Simulation summary

[DFT-PBE] Ni3CdGe4Se8 (Pm, no. 6): heat of formation = -0.15 eV atom⁻¹
[PET-OMAD-S (machine-learned potential)] TiW (Pm-3m, no. 221), biaxially strained by -0.5% in the (001) plane: minimum optical phonon frequency ω_min at the Γ point (imaginary modes negative) = 262.2 1/cm
[PET-OMat-S (machine-learned potential)] Sb10Te3 (R-3m), +1.5% biaxial strain in the (0001) plane: elastic strain energy = 2.789 meV per atom, half-trace of the in-plane stress tensor (compression negative) = 0.952 GPa
[rSCAN] AlBP2 (P-3m1, no. 164): theoretical band-gap energy = 0.00 eV
[DFT-r2SCAN] MoSe2, sheet, +1% biaxial strain in its plane: average nearest-neighbour interatomic distance = 2.540 Å, z_max − z_min of the atomic positions = 3.288 Å, shortest Se–neighbor distance in the first coordination shell = 2.540 Å, d_max from Se to its first coordination shell = 2.540 Å
[DFT (LDA)] GeSSe (P3m1, no. 156), -1% uniaxial deformation along [11-20]: average DOS within approximately ±0.2 eV of the Fermi level = 0.209 states/eV per atom, elastic strain energy = 0.658 meV per atom, uniaxial stress (tension positive) = -1.096 GPa
[HSE06@PBE] ordered Mg0.5Cd0.5In2O4 (F-43m, no. 216): theoretical band-gap energy = 2.72 eV
[PET-OMAD-S (machine-learned potential)] Hf2WSiC4 (P3m1, no. 156), at 6 GPa: mean atomic volume = 13.1 Å^3/atom
[DFT-PBEsol] alpha-cristobalite-like carbon dioxide (P41212, no. 92), biaxially strained by -3.6% in the (001) plane: strain perpendicular to the (001) plane = 2.233 %
[DFT-PBE] perovskite-type YRh3B (Pm-3m, no. 221): mean atomic volume = 14.8 Å^3/atom; vs experimental value: volume 14.44 Å³/atom (diffraction)
[DFT-PBE] Pb2SbNbO6 (Amm2): directionally averaged hole effective mass (harmonic mean) = 0.432 m0
[DFT-PBE] PdNi2Sn (Fm-3m, no. 225): mean atomic volume = 14.2 Å^3/atom
[revPBE] AgCu3Pd2Sn2 (R3m, no. 160) (remark: doubtful: it includes the strain energy of another functional's geometry): heat of formation = -0.09 eV atom⁻¹
[DFT (LDA)] rock-salt potassium chloride (Fm-3m, no. 225) (remark: without LO-TO splitting): ω_max(Γ) = 166 1/cm; vs experimental value: highest zone-centre phonon 145.4 cm⁻¹
[LAK] Ni2CuAl3 (P4mm, no. 99) (remark: doubtful: it includes the strain energy of another functional's geometry): heat of formation = -0.38 eV atom⁻¹
[DFT-PBEsol] MgZn3O4 (P3m1): heat of formation = -1.76 eV atom⁻¹
[rigid-ion Morse (force field)] Ba2SnTiO6 (Fm-3m, no. 225), biaxially strained by +1% in the (001) plane (remark: without LO-TO splitting): ω_max(Γ) = 786 1/cm
[PET-OMat-S (machine-learned potential)] ordered RuPtGe0.5Si1.5 (Pm, no. 6): minimum optical phonon frequency ω_min at the Γ point (imaginary modes negative) = 83.58 1/cm
[AM05] hexagonal ditantalum nitride (P-31m, no. 162): average DOS within approximately ±0.2 eV of the Fermi level = 0.357 states/eV per atom
[DFT-PBEsol] Co2NiSi6 (I4/mmm): theoretical band-gap energy = 0.00 eV
[r²SCAN+rVV10] W2O3S3 (Cmm2, no. 35), at 4 GPa: average DOS within approximately ±0.2 eV of the Fermi level = 0.114 states/eV per atom
[PET-OMat-S (machine-learned potential)] hexagonal cesium magnesium chloride: mean atomic volume = 30.2 Å^3/atom
[SevenNet-0 (machine-learned potential)] ordered In0.75Ga0.25As (P-43m, no. 215): mean atomic volume = 28.1 Å^3/atom
[DFT-PBE] ordered Ti0.5Hf0.5WSi2 (Pmm2, no. 25), biaxially strained by +2.4% in the (001) plane: average DOS within approximately ±0.2 eV of the Fermi level = 0.421 states/eV per atom
[GW (G₀W₀@LDA)] boron nitride (P-6m2, no. 187), biaxially strained by +3% in the (0001) plane: theoretical band-gap energy = 5.56 eV; vs experimental value: unstrained BN (P-6m2): optical gap 6.04 eV (deep-UV cryogenic micro-photoluminescence of the exciton)
[DFT-HSE06] calcium titanate (Pm-3m, no. 221), at the lattice parameters of SrTiO3: theoretical minimum direct band gap = 3.737 eV; vs experimental value: unstrained CaTiO3 (orthorhombic perovskite, Pnma): smallest direct gap 3.5 eV (Gamma-Gamma, approximate)
[DFT-r2SCAN] Sr3MgSi8 (R32): heat of formation = -0.26 eV atom⁻¹
[MACE-MPA-0 (machine-learned potential)] B2 nickel monoaluminide (Pm-3m, no. 221), biaxially strained by +0.75% in the (001) plane (remark: without LO-TO splitting): ω_max(Γ) = 272 1/cm
[rev-vdW-DF2] ordered MoS0.25Se0.25Te1.5 (P3m1, no. 156), +0.75% uniaxial deformation along [11-20]: strain averaged over the two transverse directions = -0.178 %
[DFT-PBEsol] SnCN2 (R-3m, no. 166): mean atomic volume = 15.9 Å^3/atom
[WC] Ga6AsSb5 (Cm): heat of formation = -0.14 eV atom⁻¹
[DFT-PBEsol] ordered Ba0.5Ca0.5Sb2 (Pm, no. 6): mean atomic volume = 30.6 Å^3/atom